| Compound | Symmetry | Method | Average volume per atom [Å3/atom] | lab value |
|---|---|---|---|---|
| KSCN | Pmn21 | r2SCAN | 24.7 | KSCN (Pbcm): volume = 20.93 Å³/atom (diffraction) |